PbTiO4 (Cmmm), +1.2% biaxial strain in the (001) plane | LDA | orientationally averaged effective hole mass (harmonic average): 1.771 mₑ | strain energy per atom: 2.813 meV per atom | mean in-plane normal stress in the tension-positive convention: 3.462 GPa
monoclinic Mg8Se2Te3S3 (No. 6) | MACE-MPA-0 (machine-learned potential) | enthalpy of formation: -1.15 eV per atom
orthorhombic MgZnO2 (No. 31), -1% strain applied along the [010] axis | rigid-ion Morse (force field) (remark: without LO-TO splitting) | maximum zone-center phonon frequency (no LO-TO splitting): 650 cm-1
orthorhombic SiGe (No. 38) | LDA | calculated minimum direct band gap: 0.471 eV
γ-lithium orthophosphate, (001)-plane biaxial strain: -3% | MACE-MPA-0 (machine-learned potential) | V/N: 9.9 Å3/atom [lab value: unstrained Li3PO4 (Pnma): volume 9.85 Å³/atom (diffraction)]
cubic germanium carbide (GeC) (No. 216), lattice fixed to that of SiC | PBEsol | orientationally averaged effective hole mass (harmonic average): 0.373 mₑ | Hill-averaged shear modulus GH: 171.0 GPa | Young's modulus (Voigt–Reuss–Hill average): 435.8 GPa | C11: 465.0 GPa | C12: 250.0 GPa
AgBGe (P63/mmc) | LDA (remark: without LO-TO splitting) | maximum zone-center phonon frequency (no LO-TO splitting): 696 cm-1
CdSnF6 (R-3), +4.5% biaxial strain in the (0001) plane, other dimensions held | PBE (remark: doubtful) | strain energy per atom: 4.393 meV per atom
trigonal MoVS4 (No. 164), +1% [1-100] uniaxial strain, lateral dimensions fixed | PBE | density of states N(E) averaged over approximately EF ± 0.4 eV: 0.290 states/eV per atom | spin polarisation in the vicinity of the Fermi level: -17.65 % | maximum local spin moment: 0.635 μB
monoclinic Cd2HgZnS4 (No. 8) | LDA (remark: doubtful: it includes the strain energy of another functional's geometry) | enthalpy of formation: -0.59 eV per atom
orthorhombic Ta3Nb2N5 (No. 38) | optB88-vdW | density of states N(E) averaged over approximately EF ± 0.2 eV: 0.065 states/eV per atom
Cu2SSe (P3m1), at 5 GPa | PBE | dilatation ΔV/V: -5.843 %
tetragonal BaSnO2 (No. 99), (001)-plane biaxial strain: -1.5% | PET-OMAD-S (machine-learned potential) | strain energy per atom: 3.153 meV per atom | mean in-plane normal stress in the tension-positive convention: -2.271 GPa
InGa2Al2P5 (R3m), -3% biaxial strain in the (11-20) plane | PBEsol | out-of-plane strain normal to (11-20): 2.165 %
orthorhombic Nd2NiO4 (No. 69), at 10 GPa | r2SCAN | maximum local spin moment: 2.884 μB [lab value: Nd2NiO4 (low-temperature tetragonal (LTT) Ruddlesden-Popper, P42/ncm) at ambient pressure: ordered moment 3.2 μB (powder, for Nd, 1.5 K, earlier experiment)]
tetragonal La2FeAlO6 (No. 123) | vdW-DF-cx | density of states N(E) averaged over approximately EF ± 0.2 eV: 0.279 states/eV per atom | spin polarisation in the vicinity of the Fermi level: -58.43 %
orthorhombic Zr2GeSiO8 (No. 35) | SevenNet-l3i5 (machine-learned potential) | V/N: 11.0 Å3/atom
hexagonal FeCo7 (No. 187), (0001)-plane biaxial strain: +0.8% | PBEsol | density of states N(E) averaged over approximately EF ± 0.2 eV: 0.957 states/eV per atom | spin polarisation in the vicinity of the Fermi level: -61.12 % | maximum local spin moment: 2.362 μB | mean in-plane normal stress in the tension-positive convention: 4.026 GPa
monoclinic copper(II) sulphide (CuS) (No. 15) | PBEsol | volumetric mass density: 5.082 g/cc | avg. NN distance rNN: 2.264 angstrom | cell parameter a: 4.232 angstrom | b-axis length: 5.502 angstrom | unit-cell edge length c: 5.733 angstrom | cell angle beta (conventional cell): 110.6 deg [lab value: CuS (hexagonal, P63/mmc): density 4.68 g/cm³ (293 K)]
tetragonal perovskite barium metatitanate | PBEsol | cell parameter a: 3.968 angstrom | unit-cell edge length c: 4.071 angstrom | volumetric mass density: 6.042 g/cc | avg. NN distance rNN: 2.089 angstrom [lab value: a = 4, c = 4.03 Å (tetragonal perovskite (E2_1)), density 5800 kg/m³ (literature input to plate model)]
orthorhombic InLi2F3 (No. 71), at 4.5 GPa | PBE | V/N: 12.0 Å3/atom
wurtzite aluminium arsenide | PBEsol | V/N: 23.0 Å3/atom [lab value: AlAs (F-43m): volume 22.67 Å³/atom (diffraction)]
orthorhombic ZrHf2NbSi4 (No. 47) | MACE-MPA-0 (machine-learned potential) | lowest zone-center optical phonon frequency (negative if imaginary): -95.53 cm-1
trigonal InGa3Se3S (No. 156), (0001)-plane biaxial strain: -1% | PET-OMat-S+D3(BJ) (machine-learned potential) | V/N: 24.5 Å3/atom